DFT results

* pseudobrookite-type MgTi₂O₅, (001) facet, 10.1 Å film: GGA-PBE VBM depth below vacuum 6.11 eV
* vacancy-ordered double perovskite Cs₂SnI₆, (111) facet, 7.0 Å film: PBE0@PBE VBM depth below vacuum 6.86 eV; vs experimental value: Cs2SnI6 (Fm-3m): ionisation energy = 5.94 eV (powder, 300 K, UPS)
* alpha-GeTe, (11-20) facet, 12.7 Å film: DFT-LDA VBM depth below vacuum 4.84 eV
* TiSiO₄ (Cmmm), (010) facet, 12.7 Å film: revPBE VBM depth below vacuum 7.50 eV
* ordered Mg₀.₂₅Zn₀.₇₅S (P3m1), (11-20) facet, 5.7 Å film: GGA-PBEsol VBM depth below vacuum 6.21 eV
* InGa₂PAs₂ (Imm2), (100) facet, 8.1 Å film: HSE06@PBE VBM depth below vacuum 5.49 eV
* antifluorite Rb₂Se (Fm-3m), (110) facet, 5.7 Å film: PBE0@PBE VBM depth below vacuum 4.20 eV
* In2AlSb3 (P3m1), (11-20) surface, 9.1 Å film: DFT-LDA VBM depth below vacuum 4.76 eV
* Mg₂ZnO₃ (Immm), (001) facet, 4.5 Å film: GGA-PBE VBM depth below vacuum 3.93 eV
* InSb-I, (110) facet, 9.2 Å film: GGA-PBEsol VBM depth below vacuum 4.58 eV; vs experimental value: ionisation energy = 4.77 eV (single crystal, (110) face, photoelectric threshold)
* ordered Si₀.₅Sn₀.₅ (P6₃mc), (10-10) facet, 7.3 Å film, hydrogen-capped: GGA-PBEsol VBM depth below vacuum 4.56 eV
* ZnSeO4 (P2/c), (001) surface, 4.8 Å film: WC (remark: doubtful: the cells may differ in a second way, such as a distortion that only some of them made, so their differences needn't come from the stated change) VBM depth below vacuum 8.21 eV
* 4H-SnSe₂, 2D sheet, 2 layers: PBE+D3(BJ) VBM depth below vacuum 5.90 eV
* rutile-type SiO₂, (100) facet, 10.6 Å film: GGA-PBE VBM depth below vacuum 8.58 eV; vs experimental value: SiO2 (amorphous): ionisation energy = 9.4 eV
* InBPSb (P3m1), (11-20) facet, 3.9 Å film: GGA-PBEsol VBM depth below vacuum 5.18 eV
* epsilon-InSe (P-6m2), sheet, 3 layers: PBE+D3(BJ) VBM depth below vacuum 5.47 eV
* Li₂TaSbO₆ (R-3), (11-20) facet, 10.3 Å film: HSE06@PBE VBM depth below vacuum 8.43 eV
* LiCuClBr (P3m1), (11-20) facet, 7.8 Å film: GGA-PBEsol VBM depth below vacuum 5.31 eV
* ordered W₀.₅Mo₀.₅Te₂ (Pmmn), 2D sheet, 2 layers: r2SCAN meta-GGA VBM depth below vacuum 4.86 eV
* Hg₂ZnTe₃ (Imm2), (010) facet, 20.6 Å film: rSCAN VBM depth below vacuum 5.21 eV
* InSbSe₂Te, 2D sheet: PBE+D3 (remark: doubtful) VBM depth below vacuum 5.10 eV
* Sn2S3Se (Pm), sheet, 1 layer: PBE+D3(BJ) (remark: doubtful) VBM depth below vacuum 6.22 eV
* zinc-blende GaP (F-43m), (110) surface, 11.7 Å film: MS2 VBM depth below vacuum 5.60 eV; vs experimental value: ionisation energy = 5.95 eV ((110) face)
* B₃NP₂ (Imm2), (100) facet, 9.0 Å film: HSE06 hybrid DFT VBM depth below vacuum 6.18 eV